First-principles data

Crystal	Space group	System	Method	Result	experiment
CrPdO<sub>2</sub>	C2/m, monoclinic	[010] axis strained uniaxially by -1.5%	DFT-r2SCAN	N(E) within ~0.4 eV of E<sub>F</sub> 0.152 states/eV per atom; maximum local spin moment 2.239 μB	CrPdO2 (R-3m): ordered moment = 2.2 μB (for Cr, at 2 K, by neutron diffraction, on a single crystal)
cubic TiBaO<sub>3</sub>	-	-	DFT-r2SCAN	a-axis lattice constant 3.998 Å; D<sub>calc</sub> 6.062 g/cm³; mean nearest-neighbour (NN) spacing 2.164 Å	a = 3.98 Å (E2_1 (perovskite type)), density = 6.02 g/cm³ (cubic)